orthorhombic Al₂As₅GaIn₂ [Imm2] by PET-MAD-S 1.6+D3(BJ) (machine-learned potential) => frequency of the lowest Γ-point optical mode (negative values denote imaginary frequencies) 47.77 cm^-1, lattice thermal conductivity at room temperature, averaged over x, y and z 18.74 W/m·K, direction-averaged lattice contribution to the thermal conductivity at room temperature with every element isotopically pure 18.82 W/m·K
Lu4O4H3F [Pm] by r2SCAN meta-GGA (remark: doubtful) => electron effective mass 1.53 m_0
half-Heusler TiPtSn [F-43m] by GGA-PBEsol => average volume per atom 19.5 Å³/atom; vs observed: volume = 19.48 Å³/atom (diffraction)
cubic Co₈N [Fm3̄m], lattice fixed to that of Mn₈N by HISS (remark: doubtful: the cell isn't fully relaxed) => magnetic moment 2.25 μB per atom
monoclinic Ca₂N₃Nb [C2/c] by DFT-LDA => hole conductivity effective mass (directional harmonic mean) 0.557 m_0
orthorhombic GePb₃S₃Se [Pmmm], lattice fixed to that of SnPb₃S₃Se by r²SCAN+rVV10 => calculated electronic band gap 0.32 eV
cubic Ni₄SnZr [F4̄3m] by DFT-LDA => average volume per atom 12.9 Å³/atom
chalcopyrite CdSb₂Sn, (100) in-plane biaxial strain of +1.2% by HSE06 hybrid DFT => average volume per atom 35.2 Å³/atom
tetragonal Cd₂NaP₂Rb [P4mm], lattice fixed to that of RbNaMg₂P₂ by MS1 => calculated electronic band gap 0.70 eV
tetragonal Cl₂LiNa [I4̄2d] by PBEsol+D3(BJ) => calculated electronic band gap 5.09 eV
tetragonal Co₂MgMn [P4/mmm], (001) in-plane biaxial strain of -1.5% by TM => magnetic moment 0.86 μB per atom
orthorhombic F₆NO₂Pd [Cmmm], at 1.5 gigapascals by r2SCAN meta-GGA => density of states N(E) averaged over approximately EF ± 0.2 eV 0.502 states/eV per atom, degree of spin polarisation around EF -92.06 %, highest spin magnetic moment among all atomic sites 0.375 μB
CdHgS2 [I-42d], +0.5% biaxial strain in the (100) plane by HSE06 hybrid DFT (remark: without LO-TO splitting) => highest Γ-point phonon frequency 283 cm^-1
monoclinic BeBrCl₂Cs [Cc] by EV93 => electron effective mass 0.45 m_0
monoclinic BiHgOS [C2] by B1WC => calculated minimum vertical band gap 2.666 eV
MnAg8 [I4/mmm] by r2SCAN meta-GGA (remark: not the ground state) => average volume per atom 17.2 Å³/atom
monoclinic HfSe₃ [P2₁/m], -1.5% biaxial (001) strain at constant perpendicular cell length by HSE06+D3(BJ) => E(ε) − E(0) 5.428 meV per atom
orthorhombic Pd₃S [Cmcm] by r2SCAN meta-GGA => frequency of the lowest Γ-point optical mode (negative values denote imaginary frequencies) 67.41 cm^-1
rhombohedral MgPb₄S₅ [R3̄m], at 0.5 gigapascals by HISS => frequency of the lowest Γ-point optical mode (negative values denote imaginary frequencies) 32.17 cm^-1
tetragonal NiPtZnZr [I4̄m2] by HSE06 hybrid DFT => average volume per atom 15.4 Å³/atom
trigonal Ag₃RbTe₂ [P3̄m1], (0001) in-plane biaxial strain of +0.8% by MACE-MPA-0 (machine-learned potential) (remark: doubtful: it relaxed to a cell whose proportions differ from the given one's by over 8%) => average volume per atom 38.5 Å³/atom; vs observed: unstrained Ag3RbTe2 (C2/m): volume = 28.47 Å³/atom (diffraction)
tetragonal Cu₇Ir [P4/mmm] by HSE06 hybrid DFT => average volume per atom 12.2 Å³/atom
Ga5Sb3N6As2 [P3m1], on the lattice of Ga5Al3N6As2 by r2SCAN meta-GGA (remark: without LO-TO splitting) => highest Γ-point phonon frequency 820 cm^-1
InGa3PSb2As [Pmm2], -1% uniaxial strain along [001] by DFT-LDA => E(ε) − E(0) 0.517 meV per atom, applied uniaxial stress (σ > 0 for tension) -0.646 GPa